DFT results

Within PBEsol, zinc pyroarsenate (#12) is found to have an average volume per atom of 12 Å^3/atom. In the lab, Zn2As2O7 (C2/c) shows a volume of 12.13 Å³/atom (240 K, diffraction).
disilicon dinitride oxide (#36) (uniaxially strained by -2% along [100]) was studied in PET-OMat-S (machine-learned potential), where its average volume per atom equals 12 Å^3/atom. In the lab, unstrained Si2N2O (Cmc21) shows a volume of 11.70 Å³/atom (diffraction).
Within PBEsol, Ba3SrNb2O9 (barium strontium niobium oxide) (#194) (uniaxially strained by +0.75% along [1-100]) is found to have an average volume per atom of 16 Å^3/atom. When unstrained Ba3SrNb2O9 (P63/mmc) is measured, the volume is 16.33 Å³/atom (diffraction).
AuSn8Sb (gold tin antimonide) (#21) ((001) in-plane biaxial strain of +0.75%) was studied in PBE, where its average volume per atom equals 29 Å^3/atom.